First-principles data

- IrTaNb<sub>2</sub> (P4<sub>2</sub>/mmc, No. 131): DFT (r2SCAN) volume 17 Å³/atom
- Zn<sub>2</sub>TiSb (P4/mmm, No. 123): DFT-LDA density of states within about 0.2 eV of the Fermi level 0.697 states/eV per atom
- Al<sub>3</sub>GaInAs<sub>5</sub> (Imm2, No. 44): DFT (PBEsol) (remark: doubtful) static dielectric constant 14
- titanium dioxide (Fd-3m, No. 227): r²SCAN+rVV10 volume 24 Å³/atom; vs lab value: TiO2 (P42/mnm): volume = 10.41 Å³/atom (diffraction)
- In<sub>2</sub>SiGeO<sub>6</sub> (P31m, No. 157): HLE16 mean electronic relative permittivity 3.297, long-wavelength refractive index (mean over directions) 1.816, birefringence (extraordinary less ordinary index) 0.062
- La<sub>6</sub>Sb<sub>2</sub>Se<sub>3</sub>S (C2, No. 5): DFT-LDA (remark: doubtful: it includes the strain energy of another functional's geometry) formation energy -1.8 eV/atom
- NaCl-type hafnium carbide: TM calculated band gap 0.0 eV
- Cd4Zn2SeS3Te2 (C2), -1.5% biaxial strain in the (001) plane: hybrid DFT (HSE06) lattice constant a 5.903 Å, lattice constant b 17.76 Å, lattice constant c 6.104 Å, density 5.246 g/cm³, mean distance to the nearest neighbour 2.524 Å, shortest distance from Se to its first shell of neighbours 2.506 Å
- strontium orthostannate (Cmce, No. 64), at 2.5 GPa: MACE-MPA-0 (machine-learned potential) (remark: without LO-TO splitting) highest zone-center phonon frequency 736 cm-1
- Ni2AgIn (P4/mmm): hybrid DFT (HSE06) formation energy 0.0 eV/atom
- NbRbS<sub>3</sub> (Amm2, No. 38): RPA@r²SCAN (remark: doubtful: it includes the strain energy of another functional's geometry) formation energy -1.2 eV/atom
- Ga<sub>3</sub>BP<sub>3</sub>As (Amm2, No. 38), on the lattice of Ga3BP3Sb: DFT (r2SCAN) (remark: without LO-TO splitting) highest zone-center phonon frequency 567 cm-1